monoclinic PtNi3SiGe3 (#6), uniaxially strained by -1.6% along [001]
functional: DFT-PBEsol
calculated band gap: 0.00 eV

In2GaAlP2As2 (Pm), Pm order with 46% unlike pairs
functional: HSE06@PBE
calculated band gap: 1.01 eV

2H-CuInO2 (#194), under biaxial strain of +1.6% in the (11-20) plane
functional: DFT-r2SCAN
calculated band gap: 0.37 eV

MoSSe (P63mc), +2.4% biaxial strain in the (0001) plane, other dimensions held
functional: GW (G0W0@PBE)
remark: doubtful
calculated band gap: 1.06 eV
experiment: MoSSe (P3m1): optical gap 1.68 eV (film, 1 layer, photoluminescence)

Li2MnN2 (P-3m1)
functional: LDA (VWN)
remark: doubtful: the gap is so narrow that the bands may be crossed or inverted
calculated band gap: 0.04 eV

orthorhombic NaSi2N3 (#36), uniaxially strained by -0.8% along [010]
functional: DFT-HSE06
calculated band gap: 5.77 eV

hexagonal CaInNH2 (#187), under an applied pressure of 3 GPa
functional: DFT-r2SCAN
calculated band gap: 0.80 eV

cubic HgAg3 (#221), constrained to the HgTi3 lattice
functional: DFT-PBE
calculated band gap: 0.00 eV

trigonal RuWCN (#156)
functional: PBE+SOC
calculated band gap: 0.00 eV

cubic perovskite BaTiO3
functional: DFT-HSE06
calculated band gap: 3.13 eV
experiment: band gap 3.41 eV (thermal gap from high-temperature equilibrium conductivity (above 600 C), conductivity minimum vs PO2)

WSSe (P-3m1)
functional: PBE0@PBE
calculated band gap: 1.82 eV
experiment: WSSe (P3m1): optical gap 1.89 eV (film, 1 layer, 4 K, reflectance contrast and photoluminescence)

beta-Lu2Si2O7
functional: RPBE
calculated band gap: 5.02 eV
experiment: optical gap 7.15 eV (10 K, exciton peak in synchrotron VUV luminescence excitation)

orthorhombic ordered Hf0.25Zr0.75O2 (#21)
functional: HSE06@PBE
calculated band gap: 6.01 eV

trigonal ordered GaP0.5As0.5 (#156)
functional: TASK
calculated band gap: 1.72 eV
experiment: GaP0.5As0.5 (alloy, F-43m): band gap 2.05 eV

orthorhombic CsPbSnI5 (#69), uniaxially strained by -0.5% along [010]
functional: PBE0@PBE
calculated band gap: 3.12 eV

tetragonal BaSnO2 (#99), -2.25% biaxial strain in (001), no Poisson relaxation
functional: DFT (LDA)
remark: doubtful: it relaxed to a cell whose proportions differ from the given one's by over 8%
calculated band gap: 0.85 eV

Ag3PS4 (Pmn21), +2.4% biaxial strain in the (001) plane
functional: DFT-r2SCAN
calculated band gap: 1.46 eV
experiment: unstrained Ag3PS4 (Pmn21): band gap 2.43 eV (powder, diffuse reflectance)

monoclinic In3B4P7 (#8), under an applied pressure of 2 GPa
functional: SCAN
calculated band gap: 0.21 eV

monoclinic ordered InSb0.2As0.8 (#8)
functional: DFT-PBE
calculated band gap: 0.00 eV

GeSSe, two-dimensional structure
functional: MS2
calculated band gap: 0.43 eV

TiSiO4 (P63mc), +1% biaxial strain in the (0001) plane
functional: DFT-PBE
calculated band gap: 3.85 eV

orthorhombic ordered Sn0.125Si0.875 (#25)
functional: DFT-PBEsol
calculated band gap: 0.21 eV

MgLa4P4O (P-43m), on the lattice of MgY4P4O
functional: HSE03
calculated band gap: 0.18 eV

monoclinic AgInCl4 (#12), under biaxial strain of -1.5% in the (100) plane
functional: LDA (VWN)
calculated band gap: 1.60 eV